First-principles data

Within HISS, rhombohedral Fe1 La2 Li1 O6 [R-3] (remark: not the ground state) is found to have a net spin moment of 0.30 μB/atom.

ScTlSe2O8 [P-3m1] was studied in PBEsol, where its calculated energy gap equals 3.56 eV.

Within GFN1-xTB (tight binding), rhombohedral Bi2 Ge1 Te4 [R-3m] (20% unlike-species pairs, R-3m ordering) is found to have an atomic volume of 28.5 A^3/atom.

tetragonal Au1 C2 Cs1 [P42/mmc] was studied in HSE06, where its calculated energy gap equals 2.98 eV.

monoclinic Au6 Cs1 Fr1 Se4 [C2/m] (+2.4% equibiaxial strain in (010), other strain components zero) was studied in r2SCAN (remark: doubtful: it relaxed to a cell whose proportions differ from the given one's by over 8%), where its direction-averaged hole mass mh (harmonic mean) equals 0.672 m_0, its energy difference ΔE with respect to the unstrained lattice equals 2.504 meV per atom and its mean biaxial stress (tension positive) equals 0.532 GPa.

Within MACE-MPA-0 (machine-learned potential), tetragonal Re4 Ti5 W1 [P4/mmm] (external pressure of 4 GPa) is found to have an atomic volume of 15.0 A^3/atom.

rhombohedral Mg4 Pd1 Zn2 [R-3m] was studied in PBEsol, where its enthalpy of formation equals -0.23 eV atom⁻¹.

Within LDA, a nanosheet of Mo2 Re1 S8 W1 (-2% uniaxial strain along the shortest lattice vector) is found to have a density of states within about 0.2 eV of the Fermi energy of 0.557 states/eV per atom.

Within r2SCAN, orthorhombic Bi1 O5 Rb1 Sr2 [Immm] is found to have an enthalpy of formation of -2.14 eV atom⁻¹.

tetragonal In2 Pb1 Zr5 [I4/mmm] was studied in r2SCAN, where its atomic volume equals 22.5 A^3/atom.

Within r2SCAN+D3(BJ), monoclinic C8H6N2S6 [P21/c] (external pressure of 2 GPa) is found to have a calculated energy gap of 0.43 eV.

As measured, CS14 (R-3m) at ambient pressure has a volume of 25.30 Å³/atom (diffraction). Within r2SCAN+D3(BJ), CS14 [R-3m] (at 8 GPa) is found to have an atomic volume of 19.2 A^3/atom.

Within OFR2, trigonal Co1 Cu2 Pt2 [P-3m1] ([0001] axis strained uniaxially by +2.4%) is found to have a net spin moment of 0.44 μB/atom.

Within PBEsol+SOC, cubic N2 Np1 [Fm-3m] (remark: doubtful) is found to have a net spin moment of 0.01 μB/atom.

Measurements on unstrained BaO (NaCl type, Fm-3m) find a smallest direct gap of 3.98 eV (single crystal, 2 K, direct gap at X point). Within HSE06, B8 baria ((10-10) in-plane biaxial strain of -1%) is found to have a calculated minimum direct band gap of 3.838 eV, an energy difference ΔE with respect to the unstrained lattice of 1.930 meV per atom and a mean biaxial stress (tension positive) of -1.411 GPa.

Within SCAN, orthorhombic Fe1 Ir4 Rh1 [Amm2] is found to have a density of states within about 0.2 eV of the Fermi energy of 1.016 states/eV per atom, a spin polarization near the Fermi level of 13.67 % and a maximum local spin moment of 3.151 Bohr magnetons.

orthorhombic Al1 Bi1 Se1 [Cmc21] was studied in rev-vdW-DF2, where its density of states within about 0.2 eV of the Fermi energy equals 0.164 states/eV per atom.

Within PBEsol, orthorhombic Co3 Fe4 Mn1 [Pmm2] (remark: doubtful) is found to have a calculated energy gap of 0.00 eV.

orthorhombic Mn4 Pb1 Si3 Sr2 [Amm2] was studied in HSE06, where its net spin moment equals 1.49 μB/atom.

monoclinic Co7 Cr3 [C2/m] was studied in MACE-MPA-0 (machine-learned potential), where its frequency of the lowest Γ-point optical mode (negative values denote imaginary frequencies) equals 124.7 cm⁻¹.

tetragonal Ir1 O10 Si4 [P4/ncc] (at the lattice parameters of CoSi4O10) was studied in BEEF-vdW, where its maximum local spin moment equals 1.821 Bohr magnetons.

tetragonal Al1 Au1 Ni2 [P4/mmm] was studied in MACE-MPA-0 (machine-learned potential) (remark: without LO-TO splitting), where its highest optical phonon frequency at Γ equals 257 cm⁻¹.

monoclinic As1 Co1 O4 [C2/m] was studied in r2SCAN, where its electron band mass equals 1.09 m_0.

monoclinic Ba2 O2 S2 Sn1 [P21/m] was studied in HSEsol, where its calculated energy gap equals 3.32 eV.